Simulation summary

r2SCAN gives alpha-quartz GeO2 (P3121) (-1.6% uniaxial strain along [1-100]) a lattice parameter a of 4.935 Å, a lattice parameter c of 5.688 Å, a crystallographic density Dx of 4.300 g/cm^3, a mean nearest-neighbour (NN) spacing of 1.742 Å, a shortest O–neighbor distance in the first coordination shell of 1.741 Å and a maximum first-shell bond length around oxygen of 1.749 Å. Experiment gives unstrained GeO2 (hexagonal quartz-like, P3121) a density of 4.28 g/cm³. Experiment gives unstrained GeO2 (quartz, P3121) a = 4.98 Å. r2SCAN predicts that HfSi5C6 (R3, #146) (ε_biax = -3% in the (0001) plane) has a lattice parameter a of 5.364 Å, a lattice parameter c of 15.41 Å, a crystallographic density Dx of 5.073 g/cm^3, a mean nearest-neighbour (NN) spacing of 1.873 Å, a shortest Si–neighbor distance in the first coordination shell of 1.823 Å and a maximum first-shell bond length around silicon of 1.980 Å. r2SCAN predicts that W2B (I4/mcm) (+0.75% biaxial strain in the (110) plane) has a lattice parameter a of 5.566 Å, a lattice parameter c of 4.793 Å, a crystallographic density Dx of 16.93 g/cm^3, a mean nearest-neighbour (NN) spacing of 2.385 Å, a shortest B–neighbor distance in the first coordination shell of 2.379 Å and a maximum first-shell bond length around boron of 2.398 Å. Experiment gives unstrained W2B (tetragonal, I4/mcm) a density of 17.09 g/cm³ (theoretical density). Experiment gives unstrained W2B (γ, tetragonal, I4/mcm) a = 5.564, c = 4.74 Å. r2SCAN predicts that Y2IrAuC (P4/mmm) has a lattice parameter a of 5.010 Å, a lattice parameter c of 3.835 Å, a crystallographic density Dx of 9.989 g/cm^3, a mean nearest-neighbour (NN) spacing of 2.400 Å and an average distance between Au and its 22 nearest neighbours of 3.605 Å. PBEsol gives SnGe (Cm, #8) a lattice parameter a of 16.04 Å, a cell length b of 4.317 Å, a lattice parameter c of 7.454 Å, a crystallographic density Dx of 5.555 g/cm^3, a mean nearest-neighbour (NN) spacing of 2.609 Å and a lattice parameter β (conventional cell) of 117.6 degrees. r2SCAN gives VMn2Si (Fm-3m) (at 7.5 GPa) a lattice parameter a of 5.564 Å, a crystallographic density Dx of 7.285 g/cm^3, a mean nearest-neighbour (NN) spacing of 2.409 Å and a mean Mn-site bond distance (CN = 8) of 2.409 Å. r2SCAN gives BaTa2As2O11 (R-3m, #166) (ε_biax = -2.4% in the (11-20) plane) a lattice parameter a of 5.381 Å, a lattice parameter c of 28.26 Å, a crystallographic density Dx of 5.689 g/cm^3, a mean nearest-neighbour (NN) spacing of 1.808 Å, a maximum first-shell bond length around oxygen of 1.885 Å and a strain perpendicular to the (11-20) plane of 1.599 %. r2SCAN gives chalcostibite CuSbS2 (ε_biax = +1.2% in the (100) plane) a lattice parameter a of 6.055 Å, a cell length b of 3.837 Å, a lattice parameter c of 14.74 Å, a crystallographic density Dx of 4.839 g/cm^3, a mean nearest-neighbour (NN) spacing of 2.329 Å and a shortest S–neighbor distance in the first coordination shell of 2.286 Å. As measured, CuSbS2 (orthorhombic chalcostibite, Pnma) has a = 6.021, b = 3.802, c = 14.501 Å (powder XRD, on the paper's own axes). As measured, unstrained CuSbS2 (chalcostibite, Pnma) has a density of 4.95 g/cm³. PBEsol predicts that MgZnO2 (P-4m2) has a lattice parameter a of 3.252 Å, a lattice parameter c of 4.482 Å, a crystallographic density Dx of 4.264 g/cm^3 and a mean nearest-neighbour (NN) spacing of 1.971 Å. r2SCAN gives ZrCoZn (Cmcm, #63) a lattice parameter a of 4.001 Å, a cell length b of 8.941 Å, a lattice parameter c of 5.085 Å, a crystallographic density Dx of 7.869 g/cm^3 and a mean nearest-neighbour (NN) spacing of 2.569 Å. r2SCAN predicts that Ti2MoAlN2 (Imm2, #44) (at p = 16 GPa) has a lattice parameter a of 4.083 Å, a cell length b of 4.052 Å, a lattice parameter c of 8.096 Å, a crystallographic density Dx of 6.117 g/cm^3, a mean nearest-neighbour (NN) spacing of 1.983 Å and a shortest Ti–neighbor distance in the first coordination shell of 2.003 Å. r2SCAN predicts that WAl5 (R32) (+3.6% uniaxial strain along [1-100]) has a lattice parameter a of 5.015 Å, a lattice parameter c of 13.03 Å, a crystallographic density Dx of 5.724 g/cm^3, a mean nearest-neighbour (NN) spacing of 2.708 Å, a shortest W–neighbor distance in the first coordination shell of 2.707 Å and a maximum first-shell bond length around tungsten of 2.934 Å. When unstrained WAl5 (P63) is measured, the density is 5.742 g/cm³ (X-ray). r²SCAN+D3(BJ) gives HfSHBr (R3m, #160) a lattice parameter a of 3.513 Å, a lattice parameter c of 19.83 Å, a crystallographic density Dx of 6.850 g/cm^3, a mean nearest-neighbour (NN) spacing of 2.332 Å and an average distance between S and its 6 nearest neighbours of 2.595 Å. r2SCAN predicts that In2Al2NSb3 (P3m1, #156) has a lattice parameter a of 4.222 Å, a lattice parameter c of 14.04 Å, a crystallographic density Dx of 5.079 g/cm^3 and a mean nearest-neighbour (NN) spacing of 2.487 Å. PBEsol predicts that Ru2PdPtO8 (Immm, #71) has a lattice parameter a of 6.278 Å, a cell length b of 6.342 Å, a lattice parameter c of 6.356 Å, a crystallographic density Dx of 8.289 g/cm^3 and a mean nearest-neighbour (NN) spacing of 1.938 Å. HSE06 gives InGa5As6 (P31m) (+3% uniaxial strain along [11-20]) a lattice parameter a of 7.036 Å, a lattice parameter c of 6.650 Å, a crystallographic density Dx of 5.220 g/cm^3, a mean nearest-neighbour (NN) spacing of 2.480 Å, a shortest As–neighbor distance in the first coordination shell of 2.451 Å and a maximum first-shell bond length around arsenic of 2.649 Å. r2SCAN gives ScAuGe (F-43m, #216) (uniaxial [111] strain of +1.6%) a lattice parameter a of 6.255 Å, a crystallographic density Dx of 8.539 g/cm^3, a mean nearest-neighbour (NN) spacing of 2.700 Å, a shortest Sc–neighbor distance in the first coordination shell of 2.705 Å, a maximum first-shell bond length around scandium of 2.719 Å and a mean transverse strain ε_trans of -0.409 %. r2SCAN predicts that B1 MgSe has a lattice parameter a of 5.464 Å, a crystallographic density Dx of 4.205 g/cm^3, a mean nearest-neighbour (NN) spacing of 2.732 Å and an average distance between Mg and its 6 nearest neighbours of 2.732 Å. Measurements on it find a = 5.45 Å (rock-salt, 298 K) and a density of 4.21 g/cm³ (rock salt). HSE06 gives Cd2MnS3 (P63mc) (remark: not the ground state) a lattice parameter a of 4.124 Å, a lattice parameter c of 20.01 Å, a crystallographic density Dx of 4.237 g/cm^3, a mean nearest-neighbour (NN) spacing of 2.497 Å, a shortest Cd–neighbor distance in the first coordination shell of 2.536 Å and a maximum first-shell bond length around cadmium of 2.552 Å. r2SCAN gives B19 TiPd a lattice parameter a of 4.559 Å, a cell length b of 2.779 Å, a lattice parameter c of 4.874 Å, a crystallographic density Dx of 8.298 g/cm^3 and a mean nearest-neighbour (NN) spacing of 2.722 Å. In the lab, it shows a = 4.56 Å (powder, X-ray diffraction, on the paper's own axes). r2SCAN gives Cs3Ag2Cl2Br3 (I4/mmm) (-1% uniaxial strain along [110]) a lattice parameter a of 5.141 Å, a lattice parameter c of 28.16 Å, a crystallographic density Dx of 4.128 g/cm^3, a mean nearest-neighbour (NN) spacing of 3.044 Å, a shortest Br–neighbor distance in the first coordination shell of 2.645 Å and a maximum first-shell bond length around bromine of 4.017 Å. r2SCAN predicts that AgC2N3 (Pnma, #62) (uniaxial [001] strain of -1%) has a lattice parameter a of 16.12 Å, a cell length b of 3.552 Å, a lattice parameter c of 6.146 Å, a crystallographic density Dx of 3.282 g/cm^3, a mean nearest-neighbour (NN) spacing of 1.338 Å and a shortest C–neighbor distance in the first coordination shell of 1.167 Å. As measured, AgC2N3 (Pnma) has a = 16.133, b = 3.612, c = 5.983 Å (diffraction, on the paper's own axes). r2SCAN gives La3FeBi (R3m, #160) (ε_biax = -2% in the (0001) plane) a lattice parameter a of 7.279 Å, a lattice parameter c of 9.331 Å, a crystallographic density Dx of 7.930 g/cm^3, a mean nearest-neighbour (NN) spacing of 2.678 Å, a shortest Bi–neighbor distance in the first coordination shell of 3.640 Å and a maximum first-shell bond length around bismuth of 3.793 Å. r2SCAN predicts that LaAg4Al2 (I4/mmm, #139) has a lattice parameter a of 7.028 Å, a lattice parameter c of 5.463 Å, a crystallographic density Dx of 7.683 g/cm^3 and a mean nearest-neighbour (NN) spacing of 2.789 Å.